First-principles data

HSEsol predicts that CaCu5-type LaNi5 (P6/mmm) has a spin moment of Ni of 0.69 μB. DFT-LDA predicts that neighborite (sodium magnesium fluoride) has an elastic constant C33 of 134 GPa, an elastic constant C44 of 40.6 GPa and an elastic constant C66 of 48.0 GPa. MS2 predicts that LiCaAlF6 (P-31c) has an elastic constant C33 of 110 GPa, an elastic constant C44 of 51.7 GPa and an elastic constant C66 of 38.8 GPa. r2SCAN0 predicts that Heusler Ni2NbAl has a volume of 12.9 Å³/atom. When Ge (Fd-3m) is measured, the zone-centre TO phonon is 298 cm⁻¹ (diamond, 300 K, Raman phonon) and the zone-centre LO phonon is 301 cm⁻¹ (diamond, 298 K). AM05 gives Ge (germanium) a TO phonon at Γ of 286 cm⁻¹ and a LO phonon at Γ of 286 cm⁻¹. Experiment gives Eu2O2(SO4) (C2/c) a volume of 12.36 Å³/atom (diffraction). DFT (PBEsol) gives Eu2O2(SO4) (europium oxysulfate) (C2/c, No. 15) a volume of 12.2 Å³/atom. Measurements on RbCoF3 (phase not stated) find an ordered moment of 3 μB (for Co, 4.2 K). LAK predicts that perovskite rubidium cobalt fluoride has a spin moment of Co of 2.64 μB. In experiments on La3CuGeSe7 (P63), the band gap is 2.0 eV (hexagonal, approximate value). r2SCANh predicts that La3CuGeSe7 (P63) (on the r2SCAN+rVV10 structure) has a calculated band gap of 2.13 eV. In experiments on Sn (Fd-3m), the C44 is 36.2 GPa (semiconducting form). AM05 predicts that gray tin (tin) has an elastic constant C33 of 61.3 GPa, an elastic constant C44 of 29.1 GPa and an elastic constant C66 of 29.1 GPa. HSE06 hybrid DFT gives A15 triniobium aluminide (Pm-3n, No. 223) a volume of 17.2 Å³/atom. Experiment gives Bi2I4O13 (P212121) a = 5.683, b = 12.394, c = 16.849 Å (163 K, diffraction, on the paper's own axes). vdW-DF-cx predicts that Bi2I4O13 (P212121) has a lattice constant a of 5.641 Å, a lattice constant b of 12.299 Å and a lattice constant c of 16.850 Å. PBE0 predicts that Zn2PN3 (Cmc21, No. 36) (with r2SCAN cell and atomic positions) has a calculated least direct gap of 5.70 eV. DFT (PBEsol) gives MoSi2-type OsAl2 a formation energy of -0.53 eV/atom. In experiments on BiSeI (Pnma), a = 8.707, b = 4.22, c = 10.584 Å (on the paper's own axes). r2SCAN-L gives BiSeI (bismuth selenoiodide) (Pnma, No. 62) a lattice constant a of 8.942 Å, a lattice constant b of 4.260 Å and a lattice constant c of 11.036 Å. vdW-DF2 predicts that B19 TiPt (Pmma, No. 51) has a net magnetic moment of 0.00 μB/atom. In experiments on Na2IrO3 (C2/m), the ordered moment is 0.22 μB (for Ir, zigzag order, neutron diffraction). r2SCAN+D3 predicts that honeycomb sodium iridate has a spin moment of Ir of 0.45 μB. r2SCAN+rVV10 predicts that EuCdGeSe4 (Ama2, No. 40) has a cohesive energy of 3.69 eV per atom. As measured, Nb5Si3 (I4/mcm) has a volume of 16.03 Å³/atom (diffraction). r2SCAN meta-GGA predicts that Nb5Si3 (I4/mcm) has a volume of 16.1 Å³/atom. Measurements on Cs2MgSn3Se8 (P212121) find a band gap of 1.92 eV (orthorhombic). HSE06+D3 predicts that Cs2MgSn3Se8 (P212121, No. 19) has a calculated least direct gap of 2.10 eV. r2SCANh gives Na2B8O13 (disodium octaborate) (P21/c, No. 14) a calculated least direct gap of 7.09 eV. r2SCAN0 gives RbPb2Cl5 (P21/c, No. 14) a volume of 28.6 Å³/atom. BLYP gives UB4 (uranium tetraboride) (P4/mbm, No. 127) (remark: in its own antiferromagnetic order) a net magnetic moment of 0.00 μB/atom. In the lab, CuI (F-43m) shows a refractive index of 2.346 (cubic, at 589 nm). r2SCAN meta-GGA predicts that gamma-CuI (F-43m) (remark: of the electrons alone, at long wavelengths) has a refractive index of 2.39 and a birefringence of 0.000. Measurements on PdSn2 (I41/acd) find a = 6.49, c = 24.39 Å (low-temperature, tI48). HSEsol predicts that PdSn2 (I41/acd, No. 142) has a lattice constant a of 6.484 Å and a lattice constant c of 23.980 Å. DFT (PBEsol) predicts that C14 TiCr2 has a spin moment of Ti of 0.00 μB and a spin moment of Cr of 0.00 μB. When TiAg (P4/nmm) is measured, a = 2.903 Å. revPBE+D3 predicts that B11 TiAg (P4/nmm, No. 129) has a lattice constant a of 2.846 Å and a lattice constant c of 8.001 Å. Measurements on MgAl2O4 (Fd-3m) find a longitudinal speed of sound of 9.956 km/s (spinel, single crystal, 298 K, natural ordered spinel, isotropic average from single-crystal elastic constants, resonant ultrasound), a transverse speed of sound of 5.5 km/s (300 K, isotropic average from single-crystal moduli) and a Debye temperature of 862 K (300 K, from elastic constants, derived from measured elastic moduli at T). DFT (PBEsol) gives magnesium aluminate spinel a longitudinal speed of sound of 9.50 km/s, a transverse speed of sound of 5.25 km/s and a Debye temperature of 810 K. When Cd3P2 (P42/nmc) is measured, the band gap is 0.55 eV (bulk). G0W0 from r2SCAN, plus r2SCAN's shift by spin-orbit coupling predicts that alpha-cadmium phosphide (P42/nmc, No. 137) (with r2SCAN cell and atomic positions) has a calculated least direct gap of 0.44 eV. Measurements on MoSe2 (P63/mmc) find a C11 of 191 GPa (single crystal, micro-Brillouin light scattering) and a C12 of 49 GPa (single crystal, micro-Brillouin light scattering). r2SCAN0 predicts that 2H-molybdenum diselenide has an isotropic shear modulus of 27.3 GPa, an isotropic Young's modulus of 65.8 GPa, an isotropic Poisson's ratio of 0.205, an elastic constant C11 of 192 GPa, an elastic constant C12 of 47.5 GPa and an elastic constant C13 of 4.6 GPa. Measurements on IrS2 (Pnma) find an optical gap of 0.9 eV (orthorhombic, polycrystal, p-type). OFR2 predicts that IrS2 (iridium disulfide) (Pnma, No. 62) has a calculated least direct gap of 0.65 eV. PBE+D3 gives Pd2ZrGa (Fm-3m, No. 225) a volume of 16.2 Å³/atom. When Mn2O3 (Pbca) is measured, the ordered moment is 4.2 μB (for Mn, 2 K, neutron powder diffraction). revPBE predicts that Mn2O3 (Pbca) has a spin moment of Mn of 3.22 μB.